| Compound | Symmetry | Case | Method | Remark | Result | experiment |
|---|---|---|---|---|---|---|
| tetragonal Ir<sub>2</sub>ZnZr | I4/mmm, No. 139 | - | r2SCAN meta-GGA | - | lattice parameter a 4.459 Å; c-axis length 6.296 Å; density ρ 14.36 g/cm³; average nearest-neighbour interatomic distance 2.729 Å; average distance from Zr to its 8 nearest neighbors 2.729 Å | - |
| rhombohedral Na<sub>2</sub>MoBr<sub>6</sub> | R-3, No. 148 | under uniaxial strain of -1.5% in the [11-20] direction | PBEsol+SOC | - | net spin moment 0.22 μB per atom | - |
| Mo2S3Se | Pm | - | rVV10 | - | volume 19.5 Å^3/atom | - |
| wurtzite boron monophosphide | - | biaxially strained by +1.5% in the (11-20) plane | HSE06 hybrid DFT | - | frequency of the lowest Γ-point optical mode (negative values denote imaginary frequencies) 225.3 1/cm | - |
| L12 zirconium trialuminide | Pm-3m, No. 221 | cell parameters taken from ZrPt<sub>3</sub> | EAM (force field) | without LO-TO splitting | top zone-centre optical mode 291 1/cm | - |
| orthorhombic Ba<sub>2</sub>CaF<sub>6</sub> | Immm, No. 71 | - | SevenNet-0 (machine-learned potential) | - | bulk modulus K 55 GPa | - |
| rhombohedral ordered AlTe<sub>0.5</sub>S<sub>0.5</sub> | R3m, No. 160 | cell parameters taken from Ga<sub>2</sub>TeS | HSE06 hybrid DFT | - | computed band-gap energy 0.00 eV | - |
| tetragonal ordered GaP<sub>0.25</sub>As<sub>0.5</sub>Sb<sub>0.25</sub> | P-4m2, No. 115 | - | PET-OMAD-S (machine-learned potential) | without LO-TO splitting | top zone-centre optical mode 331 1/cm | - |
| cubic VRhGe | F-43m, No. 216 | - | LAK | - | volume 16.5 Å^3/atom | - |
| monoclinic indium digermanate | P2<sub>1</sub>/c, No. 14 | - | r2SCAN meta-GGA | - | volume 12.8 Å^3/atom | In2Ge2O7 (C2/m): volume 12.73 Å³/atom (300 K, diffraction) |
| ThSi2-type barium digermanide | I4<sub>1</sub>/amd, No. 141 | - | WC | - | E<sub>f</sub> -0.64 eV atom⁻¹ | - |
| BeZnSe2 | Pmc21 | - | HSE06 hybrid DFT | - | computed direct gap E<sub>g</sub>,dir 3.415 eV | - |
| monoclinic InGaAlN<sub>3</sub> | Cm, No. 8 | - | r2SCAN meta-GGA | - | electron effective mass m* 0.18 m0 | - |
| tetragonal Ga<sub>2</sub>AlPAs<sub>2</sub> | I-4m2, No. 119 | - | r2SCAN meta-GGA | - | orientationally averaged effective hole mass (harmonic average) 0.205 m0 | - |
| hexagonal WMoVC<sub>3</sub> | P-6, No. 174 | - | vdW-DF3-opt2 | - | computed band-gap energy 0.00 eV | - |
| trigonal Sr<sub>3</sub>SSe<sub>2</sub> | P-3m1, No. 164 | - | DFT-LDA | - | stiffness matrix element C13 37.13 GPa; stiffness matrix element C33 83.89 GPa; stiffness matrix element C44 43.91 GPa; Voigt-Reuss-Hill Poisson ratio ν<sub>VRH</sub> 0.241; polycrystalline longitudinal elastic wave velocity v<sub>l</sub> 4.631 km/s; polycrystalline transverse sound velocity 2.704 km/s | - |
| Ni2ZrTiO6 | R3 | - | evGW0@r2SCAN | - | computed band-gap energy 4.51 eV | - |
| bcc selenium(VI) fluoride | - | - | HSE06+BSE | - | E<sub>b</sub>^exc of the direct-exciton ground state 4.595 eV; lowest dipole-allowed exciton energy 3.880 eV | - |
| monoclinic CaMn<sub>2</sub>Bi<sub>2</sub> | P2<sub>1</sub>/m, No. 11 | - | HSE06 hybrid DFT | not the ground state; doubtful: it relaxed to a cell whose proportions differ from the given one's by over 8% | net spin moment 1.98 μB per atom | - |
| orthorhombic ordered AlP<sub>0.75</sub>As<sub>0.25</sub> | Amm2, No. 38 | - | PET-MAD-S 1.6 (machine-learned potential) | - | Debye temperature from elastic constants 489.1 K | - |
| PbVO2H | P4/mmm | on the lattice of BaVO2H | SOGGA | - | frequency of the lowest Γ-point optical mode (negative values denote imaginary frequencies) -44.20 1/cm | - |
| BaMg2Pt | R3m | - | GGA-PBEsol | - | volume 27.3 Å^3/atom | - |
| tetragonal LaRhSi | P4/nmm, No. 129 | cell parameters taken from CaRhSi | HSE06 hybrid DFT | - | computed band-gap energy 0.00 eV | unstrained LaRhSi (cubic, P213): band gap 0 eV (a metal, no gap) |
| rhombohedral LiLuC<sub>2</sub>O<sub>6</sub> | R-3, No. 148 | under uniaxial strain of +0.8% in the [0001] direction | r2SCAN+D4 | - | strain energy 0.182 meV/atom; axial stress under uniaxial loading (tensile positive) 0.703 GPa | - |